YAP (yttrium orthoaluminate) by HSE06+D3 → calculated minimum vertical gap between the valence and conduction bands 7.49 eV
orthorhombic lanthanum ferrite (Pnma) by r²SCANh → calculated minimum vertical gap between the valence and conduction bands 3.11 eV
orthorhombic perovskite terbium orthoferrite by r²SCANh (remark: 4f levels left out) → calculated minimum vertical gap between the valence and conduction bands 3.05 eV
CuSCN (Pbca) by optB88-vdW → calculated minimum vertical gap between the valence and conduction bands 2.32 eV [measured: CuSCN (rhombohedral beta-CuSCN, R3m): smallest direct gap 3.84 eV (film, UV-vis absorption)]
ErBiW2O9 (Pnma), on the r2SCAN structure by G₀W₀@HSE06 (remark: 4f levels left out) → calculated minimum vertical gap between the valence and conduction bands 5.16 eV
strontium nitrate (Pa-3) by optB88-vdW → calculated minimum vertical gap between the valence and conduction bands 3.75 eV
NaSb (P2_1/c), on the r2SCAN+rVV10 structure by an optimally tuned hybrid with spin-orbit coupling → calculated minimum vertical gap between the valence and conduction bands 1.14 eV [measured: band gap 0.82 eV]
stibnite antimony trisulfide (Pnma) by HSE06 hybrid DFT → calculated minimum vertical gap between the valence and conduction bands 2.07 eV [measured: smallest direct gap 1.72 eV (single crystal, direct, optical absorption)]